monoclinic LiMg2Sn in Cm, +3% shear strain between [100] and [010] by LDA => electronic density of states near the Fermi level (within about 0.2 eV) 0.332 states/eV per atom, mean Fermi velocity ⟨v_F⟩ 8.922 10⁵ m/s, strain-induced change in total energy 1.050 meV atom⁻¹, σ_shear 0.543 GPa
TaAsCl in R3m, +1.2% shear strain between [1-100] and [0001] by PBE+D3(BJ) => electronic density of states near the Fermi level (within about 0.2 eV) 0.520 states/eV per atom, mean Fermi velocity ⟨v_F⟩ 3.739 10⁵ m/s, strain-induced change in total energy 0.114 meV atom⁻¹, σ_shear 0.160 GPa
RuPd2NiGe2 in P-4m2 by PBEsol => electronic density of states near the Fermi level (within about 0.2 eV) 0.762 states/eV per atom
YCI, freestanding sheet, +2.25% uniaxial strain along a shortest lattice vector by PBEsol => electronic density of states near the Fermi level (within about 0.2 eV) 0.264 states/eV per atom, strain-induced change in total energy 3.026 meV atom⁻¹, uniaxial membrane stress (negative in compression) 2.173 N/m
orthorhombic Ni3Zn3GaSb in Amm2, +2.4% biaxial strain in the (001) plane, other dimensions held by PBEsol => electronic density of states near the Fermi level (within about 0.2 eV) 0.426 states/eV per atom, strain-induced change in total energy 12.00 meV atom⁻¹, half-trace of the in-plane stress tensor (compression negative) 5.957 GPa
hexagonal Zr2PbO3 in P-6m2, at 9 GPa by PBEsol => electronic density of states near the Fermi level (within about 0.2 eV) 0.456 states/eV per atom
trigonal MnHgS2 in P3m1, on the lattice of CdHgS2 by PBEsol (remark: doubtful) => electronic density of states near the Fermi level (within about 0.2 eV) 0.023 states/eV per atom, spin polarization ratio near the Fermi energy 50.65 %
hexagonal LiB in P6_3/mmc, +4.5% shear strain between [0001] and [1-100] by PBEsol => electronic density of states near the Fermi level (within about 0.2 eV) 0.142 states/eV per atom, strain-induced change in total energy 0.516 meV atom⁻¹, σ_shear 0.320 GPa
PtCoO2 in R-3m by PBE (remark: doubtful) => electronic density of states near the Fermi level (within about 0.2 eV) 0.207 states/eV per atom, Drude plasma energy ħω_p along the c axis 0.273 eV, bulk resistivity × MFP, c direction 3303 10⁻¹⁶ Ω m²
monoclinic Mn4GaAlB4 in C2/m by PBE => electronic density of states near the Fermi level (within about 0.2 eV) 0.543 states/eV per atom, spin polarization ratio near the Fermi energy 37.36 %, highest spin moment of any atom 0.450 μB
hexagonal SiC in P6_3/mmc by r2SCAN => electronic density of states near the Fermi level (within about 0.2 eV) 0.074 states/eV per atom, relative total energy (P63mc phase taken as zero) 860.6 meV atom⁻¹
trigonal In3GaSb4 in P3m1, +4.5% biaxial strain in the (0001) plane, other dimensions held by TPSS (remark: doubtful) => electronic density of states near the Fermi level (within about 0.2 eV) 0.047 states/eV per atom
trigonal CoRhAsBi in P3m1 by PBE => electronic density of states near the Fermi level (within about 0.2 eV) 0.720 states/eV per atom, mean Fermi velocity ⟨v_F⟩ 4.418 10⁵ m/s
rhombohedral SnSiGe2 in R3m by PBEsol => electronic density of states near the Fermi level (within about 0.2 eV) 0.062 states/eV per atom
cubic PdAu in Pm-3m by r2SCAN => electronic density of states near the Fermi level (within about 0.2 eV) 0.591 states/eV per atom, mean Fermi velocity ⟨v_F⟩ 5.076 10⁵ m/s, Hill shear modulus 32.90 GPa, E_Hill 92.51 GPa, C11 171.3 GPa, C12 160.2 GPa
cubic Fe3Si in Pm-3m by PBE => electronic density of states near the Fermi level (within about 0.2 eV) 0.737 states/eV per atom, mean Fermi velocity ⟨v_F⟩ 2.426 10⁵ m/s, spin polarization ratio near the Fermi energy -62.04 %, highest spin moment of any atom 2.113 μB; vs experiment: Fe3Si (DO3 ordered, Fm-3m): ordered moment = 1.35 μB (for Fe, polarized neutron diffraction)
trigonal TaWS2Se2 in P3m1, -4.5% biaxial strain in the (0001) plane by PBE => electronic density of states near the Fermi level (within about 0.2 eV) 0.522 states/eV per atom
orthorhombic InSbO2S2 in Cmmm by AM05 (remark: doubtful) => electronic density of states near the Fermi level (within about 0.2 eV) 0.056 states/eV per atom
hexagonal WMoN2 in P6_3/mmc, +2% uniaxial strain along [1-100] by SCAN => electronic density of states near the Fermi level (within about 0.2 eV) 0.330 states/eV per atom
monoclinic Co2Ni2SiGe3 in Pm by r2SCAN => electronic density of states near the Fermi level (within about 0.2 eV) 0.315 states/eV per atom
trigonal WZrS3Se in P3m1, +2.4% biaxial strain in the (0001) plane by r2SCAN+rVV10 (remark: doubtful) => electronic density of states near the Fermi level (within about 0.2 eV) 0.221 states/eV per atom
rhombohedral SrCu3AuSb2 in R3m by LDA => electronic density of states near the Fermi level (within about 0.2 eV) 0.285 states/eV per atom
orthorhombic SrTiPt2Ga2 in Imm2, at 0.5 GPa by PBEsol => electronic density of states near the Fermi level (within about 0.2 eV) 0.691 states/eV per atom
orthorhombic MnPtPdNi in Pmmm, +5.4% shear strain between [001] and [100] by PW91 => electronic density of states near the Fermi level (within about 0.2 eV) 0.898 states/eV per atom, mean Fermi velocity ⟨v_F⟩ 3.391 10⁵ m/s, spin polarization ratio near the Fermi energy -20.28 %, highest spin moment of any atom 3.855 μB, strain-induced change in total energy 13.97 meV atom⁻¹, σ_shear 5.906 GPa
BaSrNb2O6 in R-3m, on the lattice of BaSrTi2O6 by PBE => electronic density of states near the Fermi level (within about 0.2 eV) 0.214 states/eV per atom
rhombohedral HfZr2Nb2N5 in R3m, +0.8% biaxial strain in the (0001) plane by optB86b-vdW => electronic density of states near the Fermi level (within about 0.2 eV) 0.360 states/eV per atom
MoVS4, freestanding sheet, -0.8% uniaxial strain in its plane, at right angles to a shortest lattice vector by PBEsol => electronic density of states near the Fermi level (within about 0.2 eV) 0.532 states/eV per atom, strain-induced change in total energy 0.579 meV atom⁻¹, uniaxial membrane stress (negative in compression) -0.845 N/m
hexagonal HfTiN2 in P-6m2 by PBEsol+SOC => electronic density of states near the Fermi level (within about 0.2 eV) 0.281 states/eV per atom
SrCdP in P-6m2 by PBE => electronic density of states near the Fermi level (within about 0.2 eV) 0.592 states/eV per atom, mean Fermi velocity ⟨v_F⟩ 4.691 10⁵ m/s
hexagonal LaPt5 in P6/mmm by AM05 => electronic density of states near the Fermi level (within about 0.2 eV) 0.717 states/eV per atom
tetragonal MgCu6Zn in P4/mmm, +0.8% biaxial strain in the (110) plane by r2SCAN+D4 => electronic density of states near the Fermi level (within about 0.2 eV) 0.285 states/eV per atom
tetragonal NaPb3 in P4/mmm, -2.25% biaxial strain in the (110) plane by r2SCAN (remark: doubtful) => electronic density of states near the Fermi level (within about 0.2 eV) 0.479 states/eV per atom, mean Fermi velocity ⟨v_F⟩ 5.965 10⁵ m/s, strain-induced change in total energy 3.164 meV atom⁻¹